Experiment gives ZrZn2 (Fd-3m) a band gap of 0 eV (a metal, no gap). r2SCAN gives MgCu2-type ZrZn2 a calculated band-gap energy of 0.00 eV.
r2SCAN+rVV10 gives BaGe7N10 (Pc, no. 7) a ΔE_f of -0.35 eV/atom.
r2SCAN gives the Mg6AgIn3(113) surface (P2_1/m, no. 11) a work function φ of 3.86 eV.
HSE06, as a correction to r2SCAN+rVV10 predicts that the LaGaSe2(110) surface (Pmc2_1, no. 26) (remark: about 0.6 eV more on a face of like energy) has an ionisation energy calculated with HSE06 of 3.49 eV and an electron affinity χ of the lowest-energy surface calculated with HSE06 of 2.73 eV.
r2SCAN predicts that Nb15VN20 (Cm, no. 8) has a bulk elastic modulus of 280 GPa.
r2SCAN+rVV10 predicts that NH4PbCl3 (Pna2_1, no. 33) (spin polarization neglected) has a ΔE_f of -0.94 eV/atom.
HSE06+D3 gives Mg2Ga2Se2S3 (P-3m1, no. 164) a net spin moment of 0.00 μ_B/atom.
HSE06+D3 gives CdIn4Sb4Se (Cm, no. 8) a net spin moment of 0.00 μ_B/atom.
r2SCAN gives MnNi3Ge2 (P2_1/m, no. 11) a bulk elastic modulus of 144 GPa.
r2SCAN+U predicts that the Ca2Fe7O11(11-2) surface (C2/m, no. 12) (remark: with the H2O split) has a H2O adsorption energy at a metal or metalloid cation site of -1.65 eV and an adsorption energy difference (CO minus H2O) at a metal or metalloid cation site of 1.12 eV.
r2SCAN predicts that the Sc3BO6(111) surface (Cmc2_1, no. 36) has a surface formation energy of 1.20 J m-2.
r2SCAN gives the LuScRh2(110) surface (Fm-3m, no. 225) a work function φ of 3.88 eV.
r2SCAN gives Sc3AlO6 (Ia-3, no. 206) an average surface energy of the equilibrium crystal shape of 1.09 J m-2, a dominant facet family's share of the equilibrium crystal shape (ECS) area of 100 %, a Wulff shape flatness of 1, an elongation of the equilibrium morphology of 1, a particle sphericity from the Wulff construction of 0.85 and a formation energy at a particle size of 5 nm of -3.553 eV/atom.
r2SCAN gives the (0001) surface of Hf5NiSn3 (P63/mcm) (no spin) (remark: perhaps lowered by a distortion) a surface formation energy of 1.56 J m-2.
r2SCAN gives Hf4FeBi2 (I4/mcm, no. 140) a max. atomic moment of 1.67 Bohr magnetons, a spontaneous magnetization of 0.10 T, a magnitude of the spin polarisation P at the Fermi energy of 11 % and an energetic preference for ferromagnetism over the lowest-lying alternative ordering of 8 meV per magnetic atom.
band alignment in G0W0 (on r2SCAN's bands) gives the Mg2CdTe3(010) surface (Cc, no. 9) an E_vac − E_VBM at the G0W0 level of 6.97 eV and a G0W0 electron affinity of 3.67 eV.
r2SCAN gives PdSbO4 (Cmmm) an average surface energy of the equilibrium crystal shape of 0.76 J m-2, a dominant facet family's share of the equilibrium crystal shape (ECS) area of 59 %, a Wulff shape flatness of 2.82, an elongation of the equilibrium morphology of 1.06, a particle sphericity from the Wulff construction of 0.75 and a formation energy at a particle size of 5 nm of -0.931 eV/atom.
r2SCAN (on a learned potential's structures, which DFT didn't relax again where its forces were small, with any size correction from that potential's own relaxations) gives InVO4 (Cmcm) (remark: here with no correction for the supercell's size) a lowest energy barrier for long-range migration of interstitial H of 0.084 eV.
r2SCAN predicts that Sr3CuZn3 (Imm2, no. 44) has a ΔE_f of -0.18 eV/atom.
r2SCAN gives HfZr5N5 (C2/m, no. 12) an elongation of the equilibrium morphology of 1, a Wulff shape flatness of 1.001, a dominant facet family's share of the equilibrium crystal shape (ECS) area of 33 %, an average surface energy of the equilibrium crystal shape of 1.67 J m-2, a formation energy at a particle size of 5 nm of -1.588 eV/atom and a particle sphericity from the Wulff construction of 0.82.
r2SCAN predicts that Sr3GeO5 (I4cm, no. 108) has a calculated band-gap energy of 3.48 eV.
r2SCAN+U gives Li24Mn3SnCl32 (I4/mmm) (remark: the magnetic order is undecided) a net spin moment of 0.08 μ_B/atom.
r2SCAN gives Ta24W7Co (Fmmm, no. 69) a net spin moment of 0.02 μ_B/atom.
NEVPT2 gives ordered Hg0.5Zn0.5O (R-3m, no. 166) a position of the ³T_2(³F) band of Ni²⁺ of 1.101 eV, a Ni²⁺ ³A_2 → ³T_1(F) transition energy of 1.85 eV and a Ni²⁺ ³T_1(P) band position of 3.44 eV.